Pb<sub>5</sub>GeO<sub>8</sub> in P-1, no. 2, +2% (001) biaxial strain by vdW-DF-cx -> electron band mass 1.37 m_0
TaFeTe<sub>2</sub> in P3m1, no. 156, ↑↑ spin arrangement by rVV10 -> DOS within ~0.4 eV of E<sub>F</sub> 0.568 states/eV per atom, spin polarisation near the Fermi level -52.56 %, highest spin moment of any atom 0.949 Bohr magnetons
kesterite CdCu<sub>2</sub>GeSe<sub>4</sub> in I-4, no. 82, fixed MgCu<sub>2</sub>GeSe<sub>4</sub> cell by N12-SX -> threshold energy for strong absorption (10 per micrometer) 1.870 eV, 589 nm reflectivity 35.94 %, 589 nm refractive index 3.714, extinction coefficient at 589 nm 0.984, 193 nm refractive index 2.673, extinction coefficient at 193 nm 1.648
Ta<sub>3</sub>Fe<sub>2</sub>Cu in P4/mmm, no. 123 by MACE-MPA-0 (machine-learned potential) -> lowest zone-center optical phonon frequency (negative if imaginary) 59.90 cm^-1
Y2Fe17 in R-3m by HSE06 -> magnetic moment per atom 2.30 μB/atom; vs observed: saturation moment per atom = 1.79 μB (Th2Zn17 type)
HfTa<sub>2</sub>Zn<sub>3</sub> in P4/mmm, no. 123 by r2SCAN -> volume per atom 16.4 Å³/atom
Mg2Ag3Cd3 in P-6m2 by r2SCAN -> volume per atom 18.9 Å³/atom
IrSn<sub>2</sub> in Fm-3m, no. 225, +1.6% (001) biaxial strain by HSEsol -> DOS within ~0.2 eV of E<sub>F</sub> 0.359 states/eV per atom, avg. Fermi velocity v<sub>F</sub> 8.680 10⁵ m/s
Co<sub>5</sub>PdNi<sub>2</sub> in R3m, no. 160, at a pressure of 15 GPa by MACE-MPA-0 (machine-learned potential) -> volume per atom 10.9 Å³/atom
WTi<sub>2</sub>Si<sub>2</sub>C<sub>5</sub> in R3m, no. 160, at a pressure of 10 GPa by r2SCAN -> volume per atom 11.4 Å³/atom
Heusler MnFe<sub>2</sub>Si by r2SCAN -> volume per atom 10.7 Å³/atom; vs observed: volume = 10.92 Å³/atom (diffraction)
CdZn<sub>3</sub>Se<sub>2</sub>Te<sub>2</sub> in Pmm2, no. 25 by r2SCANh -> calculated VBM–CBM gap 1.84 eV